Computed values

formula; symmetry; case; expt.; functional; remark; result
tetragonal KAu2SbSe4; #121; lattice parameters set to KAg2SbSe4 values; -; HSE06; -; theoretical band gap Eg 0.00 eV
cubic BeGaB; #216; -; -; HSE06; -; "modulus of rigidity (Hill average) 125.0 GPa; VRH Young's modulus 292.9 GPa; elastic stiffness coefficient c11 363.1 GPa; elastic stiffness coefficient c12 41.48 GPa; elastic stiffness coefficient c44 105.5 GPa; Poisson's ratio νH in the Hill approximation 0.172"
ZnMnF6; R-3; on the lattice of ZnIrF6; -; r²SCAN; without LO-TO splitting; highest phonon wavenumber at q = 0 (without LO–TO splitting) 624 cm^-1
cubic ZrRu2Si; #225; -3% [001] uniaxial strain; -; r²SCAN; -; "strain energy per atom 16.13 meV atom⁻¹; uniaxial normal stress (compression negative) -11.81 GPa"
orthorhombic TiIrPtCo; #47; -; -; PBEsol; -; atomic volume 13.3 Å³ per atom
tetragonal ordered Mg0.4Cd0.6Se; #119; +1% biaxial strain parallel to (001); -; r²SCAN; -; "strain energy per atom 0.750 meV atom⁻¹; mean in-plane stress (negative in compression) 0.425 GPa"
orthorhombic TiW3; #71; -; -; SevenNet-0 (machine-learned potential); -; E_form -0.26 eV per atom
tetragonal MgGa2PbN4; #121; lattice parameters set to MgGa2SnN4 values; -; TASK; -; theoretical band gap Eg 1.52 eV
trigonal AgNiIn3; #156; -; -; TM; -; atomic volume 19.3 Å³ per atom
Ga2In2As3Sb; Fmm2; -; -; AK13; -; average electron effective mass 0.04 m_e
AuO2F6; P-1; at 1 GPa; AuO2F6 (P-1) at ambient pressure: volume = 13.27 Å³/atom (diffraction); r2SCAN+D3(BJ); -; atomic volume 12.5 Å³ per atom
orthorhombic CoAuIn; #74; -; -; BLYP; -; electronic DOS in a window of about ±0.2 eV centered on the Fermi energy 1.092 states/eV per atom
MgBeGe2P4; I-4; -2% biaxial strain in the (110) plane; -; MS0; -; theoretical band gap Eg 1.53 eV
tetragonal AuCu2SbS4; #121; +1% [001] uniaxial strain; -; PBEsol; -; atomic volume 20.2 Å³ per atom
hexagonal CoS; -; -; -; TPSS; -; "electronic DOS in a window of about ±0.2 eV centered on the Fermi energy 0.751 states/eV per atom; mean Fermi velocity ⟨vF⟩ 3.091 10⁵ m/s"
tetragonal ordered In0.5Sc0.5BN2; #121; -; -; r2SCAN+D3(BJ); doubtful; mh* (harmonic average over directions) 1.699 m_e